{"compound": "TiGeO4", "space_group": "I-4m2", "system": "+1% biaxial strain in the (001) plane", "method": "DFT-PBEsol", "V/N [A^3/atom]": 11.2}
{"compound": "Cd6TiO8", "space_group": "Fm-3m, no. 225", "method": "DFT-r2SCAN", "lowest optical-branch frequency at the BZ center (negative for an imaginary mode) [cm^-1]": 59.09, "birefringence (ne − no)": 0.000}
{"compound": "Ta3Mo5", "space_group": "C2, no. 5", "method": "DFT-HSE06", "V/N [A^3/atom]": 16.2}
{"compound": "PdAgZn2", "space_group": "Fm-3m, no. 225", "method": "N12", "remark": "without LO-TO splitting", "highest-frequency Γ mode without LO–TO splitting [cm^-1]": 172}
{"compound": "La2PdZnAs2O2", "space_group": "P-4m2, no. 115", "method": "DFT-HSE06", "V/N [A^3/atom]": 18.8}
{"compound": "GaAlBP3", "space_group": "P3m1, no. 156", "method": "PET-MAD-S 1.6 (machine-learned potential)", "formation energy per atom [eV/atom]": -0.34}
{"compound": "wurtzite zinc(II) selenide", "space_group": "P63mc, no. 186", "system": "+2% (11-20) biaxial strain", "method": "DFT-PBEsol", "remark": "without LO-TO splitting", "highest-frequency Γ mode without LO–TO splitting [cm^-1]": 205, "experiment": "unstrained ZnSe (zinc blende, F-43m): highest zone-centre phonon = 205 cm⁻¹ (powder, 300 K, Raman scattering)"}
{"compound": "Hf3Rh6Zn2Ga", "space_group": "Immm, no. 71", "method": "OFR2", "remark": "doubtful: it includes the strain energy of another functional's geometry", "mixing enthalpy with respect to Fm-3m HfRh2Zn and Fm-3m HfRh2Ga [meV per atom]": -4.600}